formula	space group	expt.	functional	result
F₆FeLiMn	P312	-	r2SCAN+U	ΔHf -2.89 eV/atom
CsIr4B4	P42/n	-	r²SCAN	density 12.82 g cm⁻³; cohesive energy per atom 6.06 eV/atom; N(EF) 0.31 per eV per atom
CuHfOP	P4/nmm	-	HSE	volume 13.0 Å3/atom
monoclinic NiO₃Y perovskite	-	-	HSE	ΔHf -2.41 eV/atom
Cd₂InLiTe₄	I-42m	-	r2SCAN+rVV10	density 5.30 g cm⁻³; energy relative to competing phases -1 meV atom⁻¹; cohesive energy per atom 2.75 eV/atom
CuMnNaO₄	Imma	-	r2SCAN+U	net magnetization 0.14 μB per atom
LiCoAsO4	Pnma	-	r2SCAN+U	volume 10.9 Å3/atom
IrPTe	P2₁3	-	HSE	computed Eg 1.52 eV
BFeMn	C2/m	-	r²SCAN	ΔHf -0.23 eV/atom
K₃Se₄V	I-43m	-	GGA-PBE	volume 32.5 Å3/atom
Br₂I₂Pd	Cmmm	-	rev-vdW-DF2	net magnetization 0.00 μB per atom
Cu₂Te₃Zn	Imm2	-	r2SCAN+rVV10	shear elastic modulus 8.8 GPa; modulus of elasticity 25.2 GPa
GeP₂Si	R3m	-	HSE	computed minimum vertical gap between the valence and conduction bands 2.55 eV
N₂O₂SrTh₂	R-3m	-	r2SCAN+rVV10	volume 16.5 Å3/atom
Ni₂Si₂Zr	I4/mmm	-	r²SCAN	net magnetization 0.00 μB per atom
Co₂Si₃Ta₃	Cmcm	-	r²SCAN	ΔHf -0.63 eV/atom
cubic MnO₄V₂	-	density = 4.76 g/cm³ (cubic spinel, pycnometry)	r²SCAN	density 4.83 g cm⁻³; energy relative to competing phases -39 meV atom⁻¹; cohesive energy per atom 5.90 eV/atom
As₃LaRh₅	Cmcm	-	r²SCAN	net magnetization 0.00 μB per atom
spinel CoFe₂O₄	-	-	HSE	computed Eg 1.69 eV
Cl₃Mn	R3	-	r2SCAN+rVV10	maximum magnetic moment on an individual atom 4.36 μ_B; spontaneous magnetization 0.00 T; energy of the lowest non-ferromagnetic order relative to the ferromagnetic state -1.9 meV per magnetic atom
Cu₂K₂S₄Ti	P4₂/mcm	band gap = 2.04 eV (optical absorption)	GGA-PBE	computed minimum vertical gap between the valence and conduction bands 1.77 eV
CsNaSSeSn	Pnma	-	r2SCAN+rVV10	net magnetization 0.00 μB per atom
AsMn₂TeTl	I4mm	-	r2SCANh	net magnetization 0.00 μB per atom
Ca₂IrO₆Pb	P2₁	-	r²SCAN	density 7.19 g cm⁻³; energy relative to competing phases 24 meV atom⁻¹; cohesive energy per atom 5.06 eV/atom
PoTe₂	P-3m1	-	vdW-DF-cx	volume 33.4 Å3/atom
GeLi₈Mg	P4/m	-	GGA-PBE	volume 18.0 Å3/atom
Cl₆Cs₂Tl	Fm-3m	-	r2SCAN+rVV10	maximum magnetic moment on an individual atom 0.14 μ_B; spontaneous magnetization 0.04 T; abs(P(EF)) 98 %; energy of the lowest non-ferromagnetic order relative to the ferromagnetic state 10 meV per magnetic atom
rock salt RaS	-	-	GGA-PBE	net magnetization 0.00 μB per atom
GdFe3CoB	P6/mmm	-	r²SCAN	volume 13.2 Å3/atom
ZnMnSe2	P-4m2	-	GGA-PBEsol	net magnetization 0.00 μB per atom
Lu₂Mo₃Si₄	P2₁/c	-	GGA-PBE	shear elastic modulus 102.1 GPa; modulus of elasticity 253 GPa
CuMgPdPt	P4/nmm	-	r²SCAN	density 11.35 g cm⁻³; energy relative to competing phases 12 meV atom⁻¹; cohesive energy per atom 4.36 eV/atom; N(EF) 0.18 per eV per atom